* cubic K2SiF6 [Fm-3m], +3% biaxial strain in the (001) plane: GGA-PBE (remark: without LO-TO splitting) highest-frequency Γ mode without LO–TO splitting 706 cm-1 [experimental value: unstrained K2SiF6 (Fm-3m): highest zone-centre phonon 740 cm⁻¹ (powder, infrared absorption in Nujol mull)]
* BaPd2Sb2 [P4/mmm]: CHGNet 0.3.0 (machine-learned potential) (remark: without LO-TO splitting) highest-frequency Γ mode without LO–TO splitting 171 cm-1
* orthorhombic EuGd2O3 [Imm2, orthorhombic], uniaxial strain ∥ [100]: +4.5%, transverse dimensions constant: MACE-MPA-0 (machine-learned potential) strain energy per atom 13.93 meV per atom, uniaxial stress (tension positive) 4.848 GPa
* hexagonal NaS3SeTeY3 [P-6, hexagonal]: SevenNet-0 (machine-learned potential) (remark: without LO-TO splitting) highest-frequency Γ mode without LO–TO splitting 306 cm-1
* trigonal Se2Zr [P-3m1, trigonal], [1-100] axis strained uniaxially by -1%: GFN1-xTB (tight binding) (remark: doubtful: it relaxed to a cell whose proportions differ from the given one's by over 8%) atomic volume 24.4 Å^3/atom
* trigonal ordered HfS1.5Se0.5 [P3m1, trigonal]: PBE+D3(BJ) formation energy per atom -1.40 eV atom⁻¹
* AsInP2 [Cm]: GGA-PBEsol average distance from the As site to its first coordination shell 2.457 Å
* cubic AlFe3 [Fm-3m, cubic]: GGA-PBEsol magnetic moment per atom 1.46 μB per atom [experimental value: saturation moment per atom 1.3 μB]
* trigonal Cd2S3SeZn2 [P3m1, trigonal]: GGA-PBEsol ρ 4.837 g/cm^3, mean nearest-neighbour distance 2.421 Å, a-axis lattice constant 3.994 Å, c 13.19 Å, ⟨d⟩ from the Zn site to its 4 NNs 2.413 Å
* Mo4S5Se3 [P3m1], +2.4% biaxial strain in the (0001) plane: PBE+D3(BJ) strain energy per atom 15.60 meV per atom, mean in-plane normal stress in the tension-positive convention 5.685 GPa
* S4TaW, freestanding sheet, +3.6% in-plane biaxial strain: optB88-vdW (remark: without LO-TO splitting) highest-frequency Γ mode without LO–TO splitting 388 cm-1
* beta-tin Si [I4_1/amd, tetragonal], [110] axis strained uniaxially by +2.4%: GFN1-xTB (tight binding) softest optical mode frequency at q = 0 (negative if unstable) 124.1 cm-1
* monoclinic GeNbSi3Ti [C2, monoclinic]: GGA-PBEsol a-axis lattice constant 4.824 Å, b-axis length 8.333 Å, c 4.945 Å, ρ 5.691 g/cm^3, mean nearest-neighbour distance 2.556 Å, ∠(a, c) of the conventional cell 119.1 deg
* orthorhombic CaIn10Rh2Zr [Pmmm, orthorhombic], [001] axis strained uniaxially by -2.4%: GGA-PBE density of states within about 0.4 eV of the Fermi energy 0.411 states/eV per atom, strain energy per atom 3.762 meV per atom, uniaxial stress (tension positive) -2.170 GPa
* tetragonal Pb6Se7Sn [I4/mmm, tetragonal], [001] axis strained uniaxially by +2%: MACE-MPA-0 (machine-learned potential) strain energy per atom 3.228 meV per atom, uniaxial stress (tension positive) 1.663 GPa
* Ta5WN3 [Cm], -3% biaxial strain in the (100) plane, other dimensions held: r²SCAN calculated energy gap 0.00 eV
* rhombohedral PtS8Sn3 [R-3m, rhombohedral], +1.6% biaxial strain parallel to (0001), zero out-of-plane strain: vdW-DF (remark: without LO-TO splitting) highest-frequency Γ mode without LO–TO splitting 303 cm-1
* MgSnAs2 [P3m1]: PBEsol+D3 atomic volume 26.8 Å^3/atom
* orthorhombic F4FeNi [Cmmm, orthorhombic]: GGA-PBE magnetic moment per atom 0.38 μB per atom
* Bi2GeSeTe3, freestanding sheet: GGA-PBE mean nearest-neighbour distance 3.007 Å, thickness between the outermost atoms 11.10 Å, a-axis lattice constant 4.283 Å, ⟨d⟩ from the Bi site to its 6 NNs 3.090 Å
* rhombohedral Al2LaO6Y [R32, rhombohedral], (0001) biaxial strain, ε = +2%: GGA-PBE orientationally averaged effective hole mass (harmonic average) 0.979 m₀, strain energy per atom 11.03 meV per atom, mean in-plane normal stress in the tension-positive convention 8.256 GPa
* tetragonal MoO6Sr2Ti [I4/m, tetragonal], (110) biaxial strain, ε = +2%: r²SCAN (remark: doubtful) atomic volume 12.6 Å^3/atom
* Se [C2/m]: GGA-PBE (remark: doubtful) density of states within about 0.2 eV of the Fermi energy 0.192 states/eV per atom
* trigonal C3Pb4Si [P3m1, trigonal]: GGA-PBE density of states within about 0.2 eV of the Fermi energy 0.321 states/eV per atom
* monoclinic As2O7Zn2 [C2/m, monoclinic]: PBE+U calculated smallest direct gap 2.103 eV
* trigonal MgPb2S2Se [P-3m1, trigonal], (0001) biaxial strain, ε = +2%: PBE0 calculated smallest direct gap 1.819 eV
* monoclinic B4N3Sb [Cm, monoclinic]: GFN1-xTB (tight binding) atomic volume 10.4 Å^3/atom
* monoclinic Ag8Cr2Cu3O10 [Cm, monoclinic]: r²SCAN magnetic moment per atom 0.39 μB per atom
* BaFeCu9As4 [C2/m]: GGA-PBE atomic volume 15.8 Å^3/atom
* hexagonal O2W [P6_3/mmc, hexagonal]: rVV10 calculated smallest direct gap 1.477 eV
* trigonal ordered Ga0.5Al0.5N [P3m1, trigonal], [1-100] axis strained uniaxially by +1.2%: HSE06@PBE calculated smallest direct gap 3.807 eV
* trigonal MoN2Zr [P-3m1, trigonal]: GGA-PBEsol incompressibility 304 GPa